DFT results

With r²SCAN+rVV10, we obtain for CdSb₂O₆(0001) surface (P3̄1m, #162) (remark: may be polar) a specific surface energy of 1.91 J m⁻².

With RPA, on RPBE's structures, we obtain for the (0001) surface of LaNi2Si (R-3m) a ΔE_ads of CO at the RPA level of -1.45 eV.

Calculations on Gd₃MgN (Pm3̄m, #221) with r²SCAN+rVV10 yield an enthalpy of formation of -0.77 eV per atom.

Calculations on ScMg2Ag (Fm-3m) with r2SCAN meta-GGA yield an enthalpy of formation of -0.07 eV per atom.

With r2SCAN meta-GGA, we obtain for full-Heusler YPd₂Pb a compression modulus of 106 GPa.

With r2SCAN meta-GGA, we obtain for CuAlTeS (I2₁2₁2₁, #24) a high-frequency dielectric constant ε∞ (r2SCAN) of 7.43.

With r2SCAN meta-GGA, we obtain for SrLaIn(112̄3) surface (P6₃/mmc, #194) an electron work function of 2.75 eV.

Calculations on RbHf2Se6 (Immm) with r2SCAN meta-GGA yield a V/N of 25.7 Å³/atom.

Calculations on the (001) surface of CaNiIn4 (Pmma) with r2SCAN meta-GGA yield an E_ads(H) from r2SCAN of -0.12 eV.

With HSE06 hybrid DFT, we obtain for AgCuCdSnSe₄ (I4̄, #82) an enthalpy of formation of -0.48 eV per atom.

With r2SCAN meta-GGA, we obtain for ScZr₂N (P6₃/mmc, #194) a density ρ of 5.43 g/cc, a decomposition energy ΔEd (compound minus competing phases) of 130 meV per atom and a D(EF) of 0.96 per eV per atom.

With r2SCAN meta-GGA, we obtain for Cu₄CdZnSi₂S₈ (P4̄2m, #111) a mh* along the heaviest direction of 1.15 m0, a splitting between the top two valence bands at the VBM of 0.00 eV, a smallest energy separation to the next band among states near the valence band maximum of 0.00 eV and a splitting between the spin-up and spin-down valence band maxima of 0.00 eV.

Calculations on α-Ga2O3 (R-3c) with DFT (PBEsol) yield a V/N of 9.7 Å³/atom. In experiments on Ga2O3 (C2/m), the volume is 10.44 Å³/atom (273 K, diffraction).

Calculations on Bi₂Si₂O₇ (P2₁/c, #14) with r2SCAN meta-GGA yield an enthalpy of formation of -2.25 eV per atom.

With r²SCAN+D4, we obtain for As₂SeS₂ (R3̄m, #166) an exfoliation energy per unit area of 16.4 meV/Å^2 and an exfoliation energy excluding the vdW contribution of 3.84 meV/Å^2.

Calculations on Ba₅P₂O₂(0 1 0) surface (Ima2, #46) with r2SCAN meta-GGA yield an ionization potential of 1.82 eV.